Simulation summary

indium gallium aluminum oxide (InGa2AlO6) (Cm) was studied in SevenNet-l3i5 (machine-learned potential), where its atomic volume equals 11.6 Å³ per atom.
Ni4GeSi3 (Pm) (under uniaxial strain of -0.75% in the [001] direction) was studied in DFT (LDA), where its atomic volume equals 11.8 Å³ per atom.
Experimentally, unstrained NaSb (P21/c) has a volume of 29.80 Å³/atom (diffraction). sodium antimonide (NaSb) (P21/c) ((100) biaxial strain, ε = -0.8%) was studied in PET-MAD-S 1.6+D3(BJ) (machine-learned potential), where its atomic volume equals 28.1 Å³ per atom.
SnGeSe2 (Cm) was studied in DFT-PBEsol, where its atomic volume equals 24.0 Å³ per atom.